First-principles data

Within r2SCAN+rVV10, Cu₃Al(100) [Pmmn] grown on LaH₂(111) [Fm3̄m] is found to have a work of separation of 1.96 J/m^2, a minimum distance across the interface d_min of 1.76 Å and a work function difference (Cu₃Al minus LaH₂) of 2.32 eV.

Within r2SCAN+rVV10, Y₂C(0001) [R3̄m] grown on WS₂(0001) [P6₃/mmc] (remark: this method failed a lab check: work of separation) is found to have a work of separation of 1.52 J/m^2.

Within r2SCAN+rVV10 with HSE06 band edges, HfSe2 on MoTeS is found to have a conduction band step from MoTeS to HfSe₂ of -0.0152 eV.

2L-Cu₂WS₄ was studied in r2SCAN+rVV10, where its normal traction–separation stiffness equals 53.9 GPa/nm, its ks equals 24.4 GPa/nm and its z_min(upper-layer nuclei) − z_max(lower-layer nuclei) equals 2.50 Å.

HfTa3C4 [Pm-3m] was studied in r2SCAN, where its shear modulus equals 228 GPa and its modulus of elasticity in tension equals 551 GPa.

Within r2SCAN with HSE06 band edges, TiC on GaP(001) (remark: this method failed a lab check: a barrier's change between two contacts on one III–V crystal; this method failed a lab check: a barrier's change between two nitrides or other such compounds on Si or Ge) is found to have an electron Schottky barrier of 0.963 eV and a hole Schottky barrier of 1.27 eV.

InGaO₃(101̄2) [P6₃/mmc] grown on GaN(110) [F4̄3m] was studied in r2SCAN+rVV10, where its work of separation equals 2.44 J/m^2, its minimum distance across the interface d_min equals 1.86 Å and its dipole potential step across the interface equals 1.50 eV.

Within r2SCAN, a-HfSiO₄ with a Ca₃W metal gate (remark: a learned potential made the glass) is found to have a workfunction of the detached gate metal of 2.71 eV.

GeTe(110) [Fm3̄m] grown on BiInO₃(010) [Pna2₁] was studied in r2SCAN+rVV10, where its work of separation equals 0.952 J/m^2, its minimum distance across the interface d_min equals 1.90 Å and its dipole potential step across the interface equals 0.805 eV.

Within r2SCAN, ThGe [Fm-3m] is found to have a mean atomic volume of 28.3 Å³ per atom. Measurements on it find a volume of 27.72 Å³/atom (diffraction).

Within r2SCAN+rVV10, Ta₄AlC₃(0001) [P6₃/mmc] grown on GaP(110) [F4̄3m] (remark: this method failed a lab check: work of separation) is found to have a work of separation of 3.01 J/m^2.

CuAu₃(111) [Pm3̄m] grown on MoO₂(010) [P2₁/c] was studied in r2SCAN+rVV10, where its work of separation equals 0.967 J/m^2, its minimum distance across the interface d_min equals 1.94 Å and its work function difference (CuAu₃ minus MoO₂) equals -0.891 eV.

Within r2SCAN+rVV10, Ti₃AlC(100) [Pm3̄m] grown on LaAlO₃(110) [Pm3̄m] is found to have a minimum distance across the interface d_min of 1.88 Å and a dipole potential step across the interface of 1.47 eV.

Within r2SCAN+rVV10, Im-3m W(110) on Fddd TiSi2(010) is found to have a work of separation of 4.37 J/m^2, a minimum distance across the interface d_min of 2.42 Å and a work function difference (W minus TiSi₂) of 0.461 eV.

Cmcm Zr3AlN(010) on Pm-3m ZrRu(110), fit 2 was studied in r2SCAN+rVV10, where its work of separation equals 3.64 J/m^2, its minimum distance across the interface d_min equals 2.70 Å and its work function difference (Zr₃AlN minus ZrRu) equals -0.348 eV.

a LaSi/InP(110) Schottky contact was studied in r2SCAN, where its γ_int equals -0.828 J/m^2.